Computed values

## epsilon-triiron nitride, O_N, site fraction 1/6
DFT (PBEsol) results
density of states N(E) averaged over approximately E_F ± 0.4 eV: 0.907 states/eV per atom
spin polarization ratio near the Fermi energy: -37.50 %
total spin magnetic moment of the cell: 35.75 μB
maximum atom-resolved spin moment: 2.209 μB

## 2H-WSSe, 2D sheet, 3-layer-thick film
DFT (LDA) results
remark: doubtful
ionization potential (IP): 3.58 eV

## Lu2Si2O7 [C2/m]
hybrid DFT (HSE06) results
computed bandgap energy: 6.54 eV
expt.: optical gap 7.15 eV (10 K, exciton peak in synchrotron VUV luminescence excitation)

## α-LiGaO2 [R-3m], (11-20) surface, 5.8 Å film
HSE06@PBE results
computed bandgap energy: 4.27 eV
expt.: bulk LiGaO2 (orthorhombic, Pna21): band gap 5.6 eV

## Cd6Se2STe3 [#157]
PET-OMat-S (machine-learned potential) results
bulk elastic modulus: 40 GPa

## SnGeSi [#156], v_Si⁰ (next to 3 Ge and 1 Sn), supercell of 24 atoms
DFT (r2SCAN) results
density of states N(E) averaged over approximately E_F ± 0.4 eV: 0.203 states/eV per atom

## Cd2Zn4S3Te3 [Cm]
DFT (r2SCAN) results
average distance between Te and its 4 nearest neighbours: 2.694 Å

## Ge3Si3N8 [#6], Sb_Ge (site 3 of 3), site fraction 1/6
DFT (PBEsol) results
computed largest gap near E_F: 1.901 eV
computed energy separation between the highest filled and lowest empty states: 0.000 eV

## Ga4Na (100) surface [#139], film thickness 8.4 Å
DFT (PBEsol) results
remark: doubtful
density of states N(E) averaged over approximately E_F ± 0.2 eV: 0.423 states/eV per atom

## HfTiO4 [P21212], Ta substituting for Hf, 1 in 4
DFT (r2SCAN) results
a-axis lattice constant: 4.697 Å
lattice parameter b: 5.087 Å
cell length c: 5.624 Å
average distance from the dopant site to its 6 nearest neighbors: 1.993 Å
ΔV/V (per-atom volumes): 0.085 %

## InGaSb2 [P3m1]
DFT (PBE) results
remark: doubtful: it includes the strain energy of another functional's geometry
ΔH_f: -0.11 eV per atom

## Ti2ZrHfO8 [#6]
DFT (PBEsol) results
bulk elastic modulus: 44 GPa

## Ru2CSi (100) surface [#4], film thickness 4.4 Å
DFT (PBE) results
E_vac − E_F: 4.33 eV

## gold, thin (111)-oriented layer, roughly 9 Å in thickness, outermost Au sites occupied by Fe
revPBE results
E_vac − E_F: 4.84 eV

## ZnHgSeTe (11-20) surface [#160], film thickness 6.5 Å
DFT (PBEsol) results
surface energy per unit area: 0.28 J m-2

## NiPtGe2 (010) surface [#14], film thickness 14.8 Å
PET-OMat-S (machine-learned potential) results
surface energy per unit area: 0.97 J m-2